First-principles data

tetragonal ScIrPdIn (I-4m2)
functional: PBEsol
formation energy: -0.73 eV/atom

LiNbOsPb (F-43m)
functional: LDA
electron effective mass: 0.39 m_e

Ga3AlP2Sb2 (R3m), on the lattice of Ga3AlAs2Sb2
functional: PBEsol
lowest optical phonon at the zone centre (negative if imaginary): 42.13 cm⁻¹

orthorhombic Ag2ZnSiS4 (Pmn2_1)
functional: PET-OMat-S (machine-learned potential)
bulk modulus: 59 GPa

tetragonal MoPtNi2 (I4/mmm)
functional: r²SCAN
resistivity times mean free path, ρλ (in the basal plane): 6.507 10⁻¹⁶ Ω m²
resistivity times mean free path, ρλ (along c): 25.50 10⁻¹⁶ Ω m²
energy relative to the I-4m2 structure: 58.74 meV/atom

trigonal Pb3Sn3S2Se4 (P-3m1), under uniaxial strain of +1.5% in the [1-100] direction
functional: PET-OMAD-S (machine-learned potential)
remark: without LO-TO splitting
highest zone-center phonon: 208 cm-1

anatase TiO2 (I41/amd), +0.8% uniaxial strain along [001]
functional: Buckingham (force field)
remark: without LO-TO splitting
highest zone-center phonon: 827 cm-1
expt.: unstrained TiO2 (anatase, I41/amd): highest zone-centre phonon 639 cm⁻¹ (powder, Raman)

SrCaF2 (R-3m)
functional: LDA
lowest optical phonon at the zone centre (negative if imaginary): 116.1 cm⁻¹

BaCu2HfS4 (I222), +1.2% uniaxial strain along [100]
functional: DD-RSH-CAM
computed band gap: 3.00 eV

tetragonal AgIn2PSe2 (I-4m2)
functional: optPBE-vdW
volume: 28.5 Å³/atom

double perovskite Sr2AlTaO6 (Fm-3m)
functional: BLYP
mean electronic relative permittivity: 4.224
long-wavelength refractive index (mean over directions): 2.055
birefringence (extraordinary less ordinary index): 0.000

monoclinic LuBrI2 (P2_1/m), +1.5% (010) biaxial strain, out-of-plane dimension fixed
functional: r²SCAN0
computed band gap: 4.45 eV

orthorhombic Y2Ni2Ga (Immm), -1.5% biaxial strain parallel to (001)
functional: HSE06
volume: 18.1 Å³/atom

monoclinic In3GaAs3Sb (Pm)
functional: HSE06
formation energy: -0.30 eV/atom

Pt3S2SeOTe2 (Cm)
functional: optB86b-vdW
remark: doubtful: it includes the strain energy of another functional's geometry
formation energy: -0.36 eV/atom

AcCuSO6 (P312)
functional: PBEsol
remark: doubtful
hole mass (harmonic mean over directions): 5.415 m_e

cubic Mg4ZnCd3In4 (P-43m)
functional: r²SCAN
density: 5.505 g/cm³
mean distance to the nearest neighbour: 2.796 Å
lattice constant a: 6.614 Å
mean distance from Zn to its 8 nearest neighbours: 2.764 Å
mean distance from Cd to its 8 nearest neighbours: 2.899 Å

rhombohedral SrCO3 (R3m)
functional: LDA
computed smallest direct gap: 4.375 eV

Li2PtO2 (Immm)
functional: r²SCAN
lowest optical phonon at the zone centre (negative if imaginary): 171.7 cm⁻¹
mean lattice thermal conductivity at 300 K: 15.13 W/(m K)
mean lattice thermal conductivity at 300 K with a single isotope of each element: 15.26 W/(m K)

orthorhombic Zr4RuCu (Cmmm), -0.5% biaxial strain parallel to (100)
functional: HSE06
volume: 19.0 Å³/atom

Ba3Mg3AsP2H3 (R3)
functional: TM
computed band gap: 1.77 eV

cubic ZnY3C (Pm-3m)
functional: HSE06
density of states within about 0.2 eV of the Fermi level: 1.096 states/eV per atom

VMoSi4 (C2/m)
functional: PET-OMat-S (machine-learned potential)
volume: 13.2 Å³/atom

NaAuPbTe2 (P2/c)
functional: PBEsol
volume: 31.2 Å³/atom

hexagonal YAu5 (P6/mmm), at the lattice parameters of YZn5
functional: HSE06
density of states within about 0.2 eV of the Fermi level: 0.503 states/eV per atom

monoclinic Na2Hf2O5 (C2/m), under uniaxial strain of +0.75% in the [100] direction
functional: r²SCAN
static dielectric constant: 9.3

orthorhombic SiGeO4 (P2_12_12)
functional: r²SCAN
remark: without LO-TO splitting
highest zone-center phonon: 873 cm-1

γ-InSe, -1% biaxial strain parallel to (0001)
functional: rev-vdW-DF2
remark: without LO-TO splitting
highest zone-center phonon: 221 cm-1
expt.: unstrained InSe (γ (3R), R3m): highest zone-centre phonon 225 cm⁻¹ (single crystal, A1 nonpolar mode, Raman scattering)

In5Sn (C2)
functional: PBEsol
remark: without LO-TO splitting
highest zone-center phonon: 117 cm-1

Y2TiNbGe2 (P-4m2)
functional: HISS
computed band gap: 0.00 eV

monoclinic Cu2VTeS3 (Cm)
functional: optB88-vdW
remark: doubtful: it includes the strain energy of another functional's geometry
energy of mixing from Cu2VS4 and Cu2VTe4 in the P-42m structure: -16.13 meV/atom

rhombohedral LuRhH6 (R-3m)
functional: PET-OMat-S (machine-learned potential)
shear modulus (Hill average): 40.05 GPa
Young's modulus (Hill average): 102.1 GPa
elastic constant C11: 181.6 GPa
elastic constant C12: 47.77 GPa
elastic constant C13: 26.60 GPa
elastic constant C33: 127.9 GPa